First-principles data

DFT-PBEsol gives ordered Mg₀.₂₅Zn₀.₇₅O (space group #38) (-3.6% uniaxial strain along [010]) a V/N of 12 Å^3/atom.

DFT-PBE gives gray selenium (Se) (remark: doubtful: it relaxed to a cell whose proportions differ from the given one's by over 8%) a V/N of 30 Å^3/atom. Experimentally, Se (P3221) has a volume of 27.10 Å³/atom (diffraction).

EAM (force field) gives CoFe (space group #166) a V/N of 11 Å^3/atom. In experiments on CoFe (Pm-3m), the volume is 11.66 Å³/atom (diffraction).

DFT-PBE predicts that wurtzite BN has a V/N of 6 Å^3/atom. In the lab, BN (F-43m) shows a volume of 5.91 Å³/atom (diffraction).

DFT-PBEsol predicts that MgZn₅O₆ (space group #156) (-2% biaxial strain in the (0001) plane) has a V/N of 12 Å^3/atom.

DFT-r2SCAN gives MnMoC₂ (space group #194) (at 3 GPa) a V/N of 9 Å^3/atom.

r2SCAN+D3(BJ) gives BiSb₃Se₃Te₃ (space group #160) (-2.25% biaxial strain in the (001) plane) a V/N of 30 Å^3/atom.

SevenNet-0 (machine-learned potential) gives ScGaMgO4 (space group R3m) a V/N of 12 Å^3/atom.

DFT-PBEsol gives ordered Ge₀.₂₅Si₀.₇₅O₂ (space group #71) (-3% uniaxial strain along [010]) a V/N of 8 Å^3/atom.

DFT-PBEsol predicts that Pb₂ZrSnO₆ (space group #123) has a V/N of 14 Å^3/atom.

PET-MAD-S 1.6+D3(BJ) (machine-learned potential) gives ordered MoS₁.₅Te₀.₅ (space group #44) (-1.6% uniaxial strain along [100]) a V/N of 20 Å^3/atom.

SevenNet-0 (machine-learned potential) gives ZrTi2TaVN5 (space group Imm2) a V/N of 10 Å^3/atom.

PET-OMat-S (machine-learned potential) predicts that KCaCO3F (space group P-6m2) (-2.4% biaxial strain in the (0001) plane) has a V/N of 14 Å^3/atom. In the lab, unstrained KCaCO3F (P-6m2) shows a volume of 14.34 Å³/atom (295 K, diffraction).

DFT-PBEsol predicts that CoAgSn₂ (space group #31) has a V/N of 18 Å^3/atom.

MACE-MPA-0+D3(BJ) (machine-learned potential) gives TeBr₂ (space group #136) a V/N of 41 Å^3/atom.

DFT-PBE gives PdRuFe₄ (space group #67) a V/N of 13 Å^3/atom.

DFT-PBEsol gives NaNiSe₂ (space group #15) (-1% biaxial strain in the (001) plane) a V/N of 20 Å^3/atom.

CHGNet 0.3.0 (machine-learned potential) gives LaCeO₃ (space group #156) (+1.6% biaxial strain in the (0001) plane) a V/N of 16 Å^3/atom.

DFT-PBE gives RhIrAl₂ (space group #123) a V/N of 14 Å^3/atom.

MACE-MPA-0 (machine-learned potential) predicts that Ni₂MnGa (space group #139) (-3% uniaxial strain along [100]) has a V/N of 12 Å^3/atom.

DFT (LDA) predicts that ordered HgCl₀.₅I₀.₅ (space group #107) has a V/N of 29 Å^3/atom.

PET-OMat-S (machine-learned potential) predicts that BeTi (space group Pm-3m) has a V/N of 13 Å^3/atom.

PET-OMat-S (machine-learned potential) gives TaMn₃Zn₄ (space group #65) (+1.5% biaxial strain in the (100) plane) a V/N of 14 Å^3/atom.

DFT (LDA) gives rutile GeO2 (space group P42/mnm) (at 10 GPa) a V/N of 9 Å^3/atom. Measurements on GeO2 (P42/mnm) at ambient pressure find a volume of 9.26 Å³/atom (diffraction).